Computed values

CdV₂Te₄ (space group C2/m) by PBEsol -> volume 25.1 Å³/atom
BaMgAgGe₂ (space group I4̄m2) by r2SCAN -> volume 23.6 Å³/atom
MgInAlSe4 (space group I-4) by r2SCAN+D4 -> volume 27.0 Å³/atom
Hf₂SnS₃Se₃ (space group P3m1), -1.5% biaxial strain in the (0001) plane by BEEF-vdW -> volume 25.7 Å³/atom
NaCl-type gallium(II) telluride, +2.25% biaxial strain in the (001) plane by r2SCAN -> volume 25.9 Å³/atom [observed: unstrained GaTe (C2/m): volume 29.94 Å³/atom (diffraction)]
CsRbIn₂O₂ (space group Cm) by r2SCAN -> volume 26.7 Å³/atom
Mg3Ta2NbPt6 (space group Cmmm) by r2SCAN+SOC -> volume 15.8 Å³/atom
Ba₂Ca₂Au₄As₃P (space group Cm), at 3 GPa by PBEsol -> volume 22.5 Å³/atom